Computed values

Within DFT-PBEsol, tetragonal YCu2Sn2 (space group P4/nmm, no. 129) (-2% biaxial strain in the (001) plane) is found to have a density of states within about 0.2 eV of the Fermi energy of 0.325 states/eV per atom and an average in-plane normal stress (+ tensile, − compressive) of -2.082 GPa. Within N12, orthorhombic TaHf2Cr4Mo (space group Pmmm, no. 47) (on the lattice of TaNb2Cr4Mo) is found to have a density of states within about 0.2 eV of the Fermi energy of 1.148 states/eV per atom. layered perovskite Sr2TiO4 was studied in DFT-PBEsol (remark: without LO-TO splitting), where its highest Γ-point phonon frequency equals 557 cm-1. In the lab, it shows a highest zone-centre phonon of 578 cm⁻¹ (powder, Raman). Within r2SCAN+rVV10, trigonal NbSn3Se8 (space group P3m1, no. 156) is found to have a mass per unit volume of 5.869 g cm⁻³, a mean NN distance of 2.685 angstrom, an a-axis lattice constant of 3.752 angstrom, a unit-cell parameter c of 25.08 angstrom and a ⟨d_NN⟩ (Nb site, 6-fold coordination) of 2.655 angstrom. tetragonal CH4P2O (space group P-421m, no. 113) (at 3 GPa) was studied in HSE06+D3(BJ), where its electron band mass equals 0.98 m₀. cubic ReNi7 (space group Fm-3m, no. 225) was studied in MS-PBEl (remark: doubtful), where its average volume per atom equals 11 A^3/atom. Within DFT-r2SCAN, orthorhombic UIrSn2 (space group Immm, no. 71) is found to have an average volume per atom of 23 A^3/atom. tetragonal K2VCl5Br (space group I4mm, no. 107) was studied in DFT-HSE06, where its largest local spin magnetic moment μ_spin equals 1.185 Bohr magnetons. NiAs-type MgTe (space group P63/mmc) (+0.5% uniaxial strain along [1-100]) was studied in SCAN0, where its average volume per atom equals 26 A^3/atom. Experimentally, unstrained MgTe (P63mc) has a volume of 32.42 Å³/atom (diffraction). Within M08-SO, monoclinic Cs2KInCl4 (space group Cm, no. 8) is found to have a calculated smallest valence-to-conduction band gap at the same k-point of 5.692 eV. cubic Kr (space group Im-3m, no. 229) was studied in rMS-RPBEl, where its calculated smallest valence-to-conduction band gap at the same k-point equals 8.446 eV. When Kr (solid, Fm-3m) is measured, the band gap is 11.6 eV (single crystal). monoclinic C2F6Se (space group P21/m, no. 11) (at 3 GPa) was studied in GW (G0W0 from r2SCAN), where its calculated electronic band gap equals 6.2 eV.